Calculated properties

La2Mg4IrPd in Amm2 by DFT (r2SCAN) → ΔH_f -0.5 eV/atom
Fr₂VCl₅F in I4mm by r²SCAN+U+rVV10 → ΔH_f -2.0 eV/atom
SrCa₂Pd in Pnma by DFT (r2SCAN) → ΔH_f -0.4 eV/atom
Ca₂NbMoO₆ in C2/m by r²SCAN+U → ΔH_f -3.0 eV/atom
RuOF₂ in Pca2₁ by r²SCAN+rVV10 → ΔH_f -1.6 eV/atom
Zr₆C₂NSe₃ in C2/m by DFT (r2SCAN) → ΔH_f -1.4 eV/atom
HfRh₆As₄ in P-6m2 by DFT (r2SCAN) → ΔH_f -0.6 eV/atom
AgCuMgF₆ in P-31c by DFT (r2SCAN) → ΔH_f -2.3 eV/atom
Sr₂TlSi₂ in Cmmm by DFT (r2SCAN) → ΔH_f -0.5 eV/atom
Ba₂RhPtGa in P4/nmm by DFT (r2SCAN) → ΔH_f -0.7 eV/atom
Mo₆Cr₇ in R-3m by DFT (r2SCAN) → ΔH_f 0.3 eV/atom
PbCePa₂O₈ in I-4m2 by DFT (r2SCAN) → ΔH_f -3.4 eV/atom
La₄CS₃ in P2/c by DFT (r2SCAN) → ΔH_f -1.9 eV/atom
CaLa₂Ag₆ in P6/mmm by DFT (r2SCAN) → ΔH_f -0.3 eV/atom
Ti₂N (dititanium nitride) in P-31m by DFT (r2SCAN) → ΔH_f -1.4 eV/atom; vs measured: Ti2N (P42/mnm): formation enthalpy -397.4 kJ/mol (handbook value quoted as experimental)
Y5Rh2Pd in I4/mcm by DFT (r2SCAN) → ΔH_f -0.7 eV/atom